crystal; symmetry; system; expt.; functional; remark; result
Ge2N4Si; Cc, #9; -1% uniaxial strain along [010]; -; DFT (r2SCAN); -; "a-axis length 6.757 Å; unit cell dimension b 9.352 Å; lattice constant c 5.788 Å; crystal density 5.121 g/cm³; average nearest-neighbour interatomic distance 1.776 Å; shortest N–neighbor distance in the first coordination shell 1.736 Å"
Ge3O8Si; C2/m, #12; -; -; SevenNet-l3i5 (machine-learned potential); -; volume 9.2 A^3/atom
B4CoNi3; Pm, #6; -; -; DFT-PBEsol; -; E_f -0.34 eV/atom
V2N; R-3m; -; V2N (P-31m): formation enthalpy = -264.5 kJ/mol (298 K); LAK; doubtful: it includes the strain energy of another functional's geometry; E_f -0.88 eV/atom
sulfur; P3121, #152; -; "S (Fddd): Young's modulus = 19.4 GPa; S (amorphous, glassy): shear modulus = 2.1 GPa (273 K)"; DFT-PBE; -; "arithmetic mean of the Voigt and Reuss shear moduli 3.70 GPa; modulus of elasticity (Hill average) 9.26 GPa; elastic stiffness coefficient c11 1.70 GPa; elastic stiffness coefficient c12 0.60 GPa; elastic stiffness coefficient c13 1.04 GPa"
MoTiIrAl6; P2; at 7.5 GPa; -; DFT (LDA); -; near-Fermi-level density of states (DOS, window half-width ≈ 0.2 eV) 0.538 states/eV per atom
Se4Ta; P4/mcc, #124; -; -; DFT (r2SCAN); -; "near-Fermi-level density of states (DOS, window half-width ≈ 0.2 eV) 0.234 states/eV per atom; arithmetic mean of the Voigt and Reuss shear moduli 39.35 GPa; modulus of elasticity (Hill average) 95.74 GPa; elastic stiffness coefficient c11 126.6 GPa; elastic stiffness coefficient c12 29.09 GPa; elastic stiffness coefficient c13 12.59 GPa"
Y3AlO6; R3; -2.4% uniaxial strain along [11-20]; -; DFT-PBEsol; -; "lattice constant c 14.29 Å; crystal density 5.214 g/cm³; average nearest-neighbour interatomic distance 2.021 Å; shortest Y–neighbor distance in the first coordination shell 2.150 Å; distance from Y to its farthest first-shell neighbor 2.389 Å; mean lateral strain ε_lat 0.929 %"
ScRuGe; P-62m; -3.6% biaxial strain in the (0001) plane, other dimensions held; -; LAK; -; "near-Fermi-level density of states (DOS, window half-width ≈ 0.2 eV) 0.246 states/eV per atom; strain energy 57.78 meV per atom; average in-plane stress (tensile positive) -16.12 GPa"
chromium diselenide; Pa-3, #205; -; -; LDA (VWN); -; net spin moment 0.71 μB per atom
InN3ScY; I4mm, #107; -; -; DFT-PBEsol; -; incompressibility 174 GPa
ScGaN2; R-3m; on the lattice of ScInN2; -; DFT-PBE; -; "average nearest-neighbour interatomic distance 2.298 Å; average nearest-neighbor distance at the 6-coordinate Ga site 2.288 Å"
NiPd2PtSi4; Pm, #6; -; -; SevenNet-0 (machine-learned potential); -; volume 14.5 A^3/atom
K2O6SbTa; P4/mmm, #123; -; -; PBE0@PBE; -; calculated smallest direct gap 3.819 eV
MoS2Se2W; P-6m2, #187; -1.5% biaxial strain in the (0001) plane; MoS2Se2W (alloy, P63/mmc): optical gap = 1.74 eV (nanostructure, UV-Vis absorbance); HSE06@PBE; -; calculated E_gap 1.27 eV
Ni2Sb2SrZr; R3m, #160; -; -; BLYP; -; volume 23.6 A^3/atom